Computed values

rigid-ion Morse (force field) run on Ba3Ti2ZrO9 in #65, -1.6% biaxial strain in the (001) plane finished: E_strained − E_unstrained = 6.888 meV/atom, average in-plane normal stress (+ tensile, − compressive) = -5.289 GPa
DFT-r2SCAN run on Co3NiSi8 in #221, at 16 GPa finished: calculated energy gap = 0.00 eV
DFT-r2SCAN run on W2Co3Ni3 in Pmmm finished: total DOS at the Fermi energy = 1.091 states/eV per atom
DFT-PBE run on ZnIn5 in R32, +1% biaxial strain in the (0001) plane finished: average DOS within approximately ±0.2 eV of the Fermi level = 0.462 states/eV per atom
AM05 run on LiLaCdSb2 in #47 (remark: without LO-TO splitting) finished: highest Γ-point phonon frequency = 382 cm⁻¹
GFN1-xTB (tight binding) run on SnSi4 in #8, -2.4% biaxial strain in the (001) plane finished: E_strained − E_unstrained = 12.81 meV/atom, average in-plane normal stress (+ tensile, − compressive) = -3.537 GPa
PET-MAD-S 1.6 (machine-learned potential) run on Au4NF in #215, at 2.5 GPa (remark: without LO-TO splitting) finished: highest Γ-point phonon frequency = 685 cm⁻¹
DFT-PBEsol run on TaPbSe2 in #187, at 3 GPa finished: V/N = 22.8 Å3/atom; vs measured: TaPbSe2 (P-6m2) at ambient pressure: volume = 23.96 Å³/atom (diffraction)
DFT-r2SCAN run on Cd3PbS4 in #221 finished: average DOS within approximately ±0.2 eV of the Fermi level = 0.107 states/eV per atom
DFT-PBEsol run on MnPtAgGe in #216 finished: magnetization M = 1.03 μB/atom
DFT-PBEsol run on BaAg2SnSe4 in I222, -1.5% uniaxial strain along [001] finished: V/N = 27.0 Å3/atom; vs measured: unstrained BaAg2SnSe4 (I222): volume = 27.81 Å³/atom (298 K, diffraction)
DFT-PBEsol run on ReMoO6 in P4/nmm (remark: doubtful) finished: average DOS within approximately ±0.4 eV of the Fermi level = 0.153 states/eV per atom
revTPSS run on Sc3Ga3WO12 in R3 finished: reciprocal of the direction-averaged inverse hole effective mass = 2.654 mₑ
DFT-PBE run on LiScMn2O4 in Pmmm finished: V/N = 10.5 Å3/atom
DFT-PBEsol run on WSnS3Se, ultrathin sheet finished: average DOS within approximately ±0.2 eV of the Fermi level = 0.327 states/eV per atom
PET-MAD-S 1.6 (machine-learned potential) run on InGaO3 in #148, +1.2% biaxial strain in the (0001) plane finished: E_strained − E_unstrained = 3.906 meV/atom, average in-plane normal stress (+ tensile, − compressive) = 4.620 GPa
PET-MAD-S 1.6 (machine-learned potential) run on Ta3NbO10 in Pmm2, +1.5% biaxial strain in the (001) plane finished: E_strained − E_unstrained = 6.284 meV/atom, average in-plane normal stress (+ tensile, − compressive) = 5.357 GPa
DFT (LDA) run on GaAlNP in P3m1, -2% biaxial strain in the (0001) plane (remark: without LO-TO splitting) finished: highest Γ-point phonon frequency = 560 cm⁻¹
PBE+D3(BJ) run on BiSbTe3 in R3m, +2.25% shear strain between [11-20] and [1-100] finished: E_strained − E_unstrained = 1.560 meV/atom, shearing stress (τ) = 0.670 GPa
EAM (force field) run on NiCuAl in P3m1, +1.2% biaxial strain in the (10-10) plane finished: E_strained − E_unstrained = 1.243 meV/atom, average in-plane normal stress (+ tensile, − compressive) = 1.272 GPa
DFT-r2SCAN run on rhombohedral BiFeO3 in R3c, +2% uniaxial strain along [0001] (remark: not the ground state) finished: average transverse strain = -0.252 %
DFT-PBEsol run on W2SSe3 in #156 (remark: doubtful: it includes the strain energy of another functional's geometry) finished: formation enthalpy = -0.67 eV per atom
DFT-PBEsol run on NbMoN2 in #174, -1.5% uniaxial strain along [11-20], other dimensions held finished: mean NN distance = 2.029 Å, smallest first-neighbour distance of niobium = 2.000 Å, first-shell Nb bond distance (max.) = 2.142 Å
r2SCAN+SOC run on Ba2TaSnO6 in P4/mmm, +3% biaxial strain in the (001) plane (remark: doubtful) finished: average DOS within approximately ±0.4 eV of the Fermi level = 0.169 states/eV per atom